DFT results

| Formula | Space group | System | experiment | Method | Remark | Result |
|---|---|---|---|---|---|---|
| Ta$_3$Hf$_3$GeSi$_2$ | P-62m, No. 189 | - | - | optB86b-vdW | doubtful: it includes the strain energy of another functional's geometry | energy of formation -0.40 eV per atom |
| URuIn5 | P4/mmm | - | - | GGA-PBEsol | not the ground state; without LO-TO splitting | top optical phonon 211 cm⁻¹ |
| UMn2Ge2 | I4/mmm | +3.6% biaxial strain in the (001) plane | unstrained UMn2Ge2 (I4/mmm): volume = 17.12 Å³/atom (diffraction) | r²SCAN | doubtful | volume 19.6 Å³ per atom |
| VHfTaS6 | R-3 | R-3 order with 0% unlike pairs | - | r²SCAN+D3(BJ) | - | density 5.607 g/cm³; mean distance to the nearest neighbour 2.445 Å; lattice constant a 5.975 Å; lattice constant c 34.64 Å |